Crystal, Space group, Case, Theory, Remark, Calculated band-gap energy [eV], measured
LiNaSSe₃V₂, "C2/m, #12", biaxially strained by +1.5% in the (001) plane, evGW0@r2SCAN, -, 0.8, -
Cu₃Zn₄, "I4/mmm, #139", -, HSE12s, doubtful: it relaxed to a cell whose proportions differ from the given one's by over 8%, 0.0, -
BaIr₂O₆Sr, "P3m1, #156", -, MS2, -, 0.0, -
Al₂As₂Ga₃N₃, "C2, #5", "(001) plane strained biaxially by +3%, remaining dimensions unchanged", GLLB-SC, -, 1.6, -
C₇H₃ClN₂O₂, "P-1, #2", -, DSH, -, 5.5, -
AlCo₂Ti, "P4/mmm, #123", -, DFT-HSE06, -, 0.0, -
Mn5Fe4Pd, P4/mmm, -, PBEsol+DMFT, -, 0.0, -
perovskite-type CMn₄, -, +2.4% strain applied along the [001] axis, DFT-PBEsol, doubtful, 0.0, -
As₃Ga₇N₂Sb₂, "R3m, #160", -, DFT-HSE06, -, 0.0, -
CoF₄Sr, "Cmcm, #63", -, DFT-PBEsol, -, 0.0, -
Y4Si5Ge3, C2, on the lattice of Y4Sn3Si5, DFT-PBEsol, -, 0.0, -
CIn₂Ta₂, "R-3m, #166", -, HSEsol, -, 0.0, -
CaCdO₆SeZn, "R3, #146", with the lattice vectors of CaZnCdTeO₆, DFT-HSE06, "doubtful: a control may not isolate what it is meant to, or may not be quite as described", 2.9, -
palmierite-type Ba₃Nb₂O₈, -, at p = 4.5 GPa, DFT-HSE06, -, 6.3, -
Sc₂SeSi, "R-3m, #166", "uniaxially strained by +3% along [11-20], zero transverse strain", MS-PBEl, -, 0.0, -
AlAs₂In, "P3m1, #156", -, DD-RSH-CAM, -, 1.3, -
AsMg₂O₆Y, "R3, #146", "ordering with R3 symmetry, 54% of pairs unlike", DFT-PBEsol, -, 3.6, -
S₇SeSn₂Zr₂, "P3m1, #156", -, HISS, -, 1.7, -
CaPd2GeSi, P4/nmm, -, HISS, -, 0.0, -
magnesium fluorozirconate (MgZrF₆), "P4/mmm, #123", biaxially strained by +2.4% in the (001) plane, DFT-HSE06, -, 1.8, -
LuTl₆Y, "P4/mmm, #123", [100]–[001] shear strain: +1.5%, DFT-PBEsol, -, 0.0, -
FeIrSi₂Y, "I-4m2, #119", biaxially strained by +2% in the (001) plane, r2SCAN+rVV10, -, 0.0, -
C₁₀H₈As₃O₆Nb, "C2, #5", -, DSH, -, 3.7, -
BaCF, "C2/m, #12", [100]–[010] shear strain: +4.5%, DFT-HSE06, -, 4.6, -
BiS₃Sc, "P-1, #2", "ordering with P-1 symmetry, 75% of pairs unlike", GLLB-SC, -, 2.8, -
caesium triiodide (CsI₃), "R-3m, #166", -, DFT-HSE06, -, 2.8, CsI3 (Pnma): band gap 1.79 eV (single crystal)
Ba₂MgSrTe₄, "P2/m, #10", -, DFT (LDA), -, 1.5, -
Co₃Mn₃Ni₂, "Immm, #71", biaxially strained by +2% in the (100) plane, DFT-PBEsol, -, 0.0, -
HgSe₇TeZn₇, "P3m1, #156", -, DFT-HSE06, -, 1.1, -
Ag₂Cu₂Ni₃, "C2/m, #12", -, DFT (LDA), -, 0.0, -
Mg2SnGeP4, I-4, -, DFT-HSE06, -, 2.3, -
H₈SnSr₂, "C2/m, #12", -, DFT-HSE06, -, 3.2, -